Simulation summary

DFT-PBEsol run on Sr2Bi2O4BrCl (Amm2) (remark: doubtful: it includes the strain energy of another functional's geometry) finished: formation energy = -2.05 eV/atom
WC run on rhombohedral boron subphosphide (R-3m, no. 166), neutral phosphorus-site vacancy, 28-atom simulation cell finished: calculated widest gap near the Fermi level = 0.412 eV, calculated gap between filled and empty levels = 0.039 eV [measured: undoped B6P (R-3m): band gap 3.35 eV]
DFT-PBEsol run on orthorhombic PdIrSi2(1 0 0) surface (Pmn2_1, no. 31), slab thickness = 3.5 Å finished: mean distance to the nearest neighbour = 2.353 Å, distance between the film's outermost nuclei = 2.384 Å, shortest distance between two atoms = 2.353 Å
DFT-PBEsol run on hexagonal FeNi(11-20) surface (P-6m2, no. 187), slab thickness = 4.9 Å (remark: doubtful) finished: spin polarisation near the Fermi level = -68.37 %